Simulation summary

When orthorhombic Fe5Hg (Cmmm) is calculated with r²SCAN, the longitudinal wave velocity of the polycrystalline aggregate is 4.695 km/s, the vt (polycrystal) is 2.317 km/s and the Debye temperature derived from elastic moduli is 326.6 K. We ran HSE06 on rhombohedral YCuO3 (R-3c) (remark: doubtful: it includes the strain energy of another functional's geometry) and found that its heat of formation is -1.87 eV/atom. We ran BEEF-vdW on cubic Ta2MoOs (Fm-3m) ((111)-plane biaxial strain: +4.5%, cell clamped out of plane) and found that its mean density of states in a window of roughly ±0.2 eV centred on EF is 0.262 states/eV per atom, its mean magnitude of the group velocity on the Fermi surface is 4.477 10⁵ m/s, its strain energy Es is 109.6 meV atom⁻¹ and its average in-plane normal stress (+ tensile, − compressive) is 21.41 GPa. We ran r²SCAN on chalcopyrite CdSnAs2 (I-42d) and found that its spectral reflectance at 589 nm is 38.47 %, its n at 589 nm is 3.405, its optical constant k at λ = 589 nm is 1.652, its n at 193 nm is 1.292 and its optical constant k at λ = 193 nm is 2.245. As measured, CdSnAs2 (I-42d) has a refractive index of 3.7 (experimental value quoted from a compilation). We ran SevenNet-0 (machine-learned potential) on orthorhombic CaPdCu (Imma) (remark: without LO-TO splitting) and found that its highest Γ-point phonon frequency is 237 cm^-1. We ran PBEsol on cubic PtSbS (P2_13) (pressurized to 4 GPa) and found that its spectral reflectance at 589 nm is 41.38 %, its n at 589 nm is 3.632, its optical constant k at λ = 589 nm is 1.824, its n at 193 nm is 1.879 and its optical constant k at λ = 193 nm is 2.206. We ran PET-MAD-S 1.6 (machine-learned potential) on hexagonal HfMoN2 (P-6m2) ((10-10) biaxial strain, ε = -2.25%) and found that its mean atomic volume is 10.7 Å³/atom. When orthorhombic TaTiRu2 (Pmma) is calculated with PET-MAD-S 1.6 (machine-learned potential), the mean atomic volume is 15.4 Å³/atom. When triclinic C8H6BrN (P-1) is calculated with rVV10, the conduction-band effective mass is 2.98 mₑ. When orthorhombic Fe2Ni (Immm) ((010) biaxial strain, ε = +2%) is calculated with PBEsol+DMFT, the largest lasting magnetic moment of any d shell in the paramagnetic regime is 1.736 Bohr magnetons, the highest instantaneous on-site magnetic moment of the d electrons is 2.358 Bohr magnetons and the quasi-particle mass in units of the bare band mass is 3.809. We ran mBEEF on tetragonal Ba2FeNbO6 (P4/mmm) (P4/mmm atomic arrangement with 67% mixed pairs) and found that its largest local spin magnetic moment μ_spin is 4.139 Bohr magnetons. When trigonal Sc4Ni6SiGe (P-3m1) (uniaxial [11-20] strain of -1.6%) is calculated with PBEsol, the mean atomic volume is 13.5 Å³/atom. When cubic SrSiS3 (Pm-3m) is calculated with TM, the mean density of states in a window of roughly ±0.2 eV centred on EF is 0.381 states/eV per atom. We ran PBEsol on orthorhombic Co2Cu4AgPt (Pmm2) and found that its mean atomic volume is 12.4 Å³/atom. When Ir3Rh3Pt2Al8 (C2/m) is calculated with HSE06 (remark: doubtful: it includes the strain energy of another functional's geometry), the heat of formation is -1.20 eV/atom. We ran r2SCAN+rVV10 on trigonal CoNi2Al3 (P-3m1) and found that its mean density of states in a window of roughly ±0.2 eV centred on EF is 0.641 states/eV per atom.